DFT results

| formula | symmetry | method | remark | net magnetic moment μ [μB per atom] | observed |
|---|---|---|---|---|---|
| PbNiO3 | P6_3/mmc | r2SCAN+U | - | 0.0 | - |
| Sr15CaCu32O32 | P-4m2 | B3LYP | - | 0.0 | - |
| CsLaCu4As4 | P4/mmm | DFT (r2SCAN) | - | 0.0 | - |
| 6H-SrMnO3 | - | hybrid DFT (HSE06) | - | 0.0 | - |
| Cs6InGaNb8W8O48 | P1 | r2SCAN+U | - | 0.0 | - |
| Ca3Sc8Ga3S16 | R-3m | r2SCAN+rVV10 | - | 0.0 | - |
| GdYGaHf3N3 | C2/m | DFT (r2SCAN) | - | 0.0 | - |
| CuMg2InW4O16 | P2/c | hybrid DFT (HSE06) | - | 0.0 | - |
| Mg22Ti6O27 | P-1 | DFT (r2SCAN) | - | 0.0 | - |
| K2MgTiO4 | Pca2_1 | r2SCAN+rVV10 | - | 0.0 | - |
| Fe2MnGe | P2_1/m | DFT (r2SCAN) | - | 2.1 | Fe2MnGe (alloy, P63/mmc): saturation moment per atom = 1.275 μB (10 K, SQUID magnetometry up to 5 T) |
| Sc7Si6S | Pmmn | DFT (r2SCAN) | - | 0.0 | - |
| TiNi2Hg3 | Fd-3m | DFT (r2SCAN) | - | 0.0 | - |
| Sr3Nd4O9 | C2/m | r2SCANh | 4f moments left out | 0.0 | - |
| PrNiO3 perovskite | Pnma | r2SCAN+U | 4f moments left out | 0.2 | - |
| Al2SeO6 | P4_2/mnm | hybrid DFT (HSE06) | - | 0.0 | - |
| TlBi4Sb3I22 | P-1 | DFT (r2SCAN) | - | 0.0 | - |
| Al3NbO4(PO4)2 | P3_1 | DFT (r2SCAN) | - | 0.0 | - |
| Sr2Th3Hf5N10 | C2/m | DFT (r2SCAN) | - | 0.0 | - |
| RuSi2 | Cmce | DFT (r2SCAN) | - | 0.0 | - |
| Ta2Se | P4/nmm | r2SCAN+rVV10 | - | 0.0 | - |
| Pt3Be | Pm-3m | DFT (r2SCAN) | - | 0.0 | - |
| BaRuO3 | P-6m2 | DFT (r2SCAN) | the magnetic order is undecided | 0.0 | BaRuO3 (3C cubic perovskite, Pm-3m): saturation moment per atom = 0.16 μB |
| Lu15Bi16RhO48 | R3 | r2SCANh | - | 0.0 | - |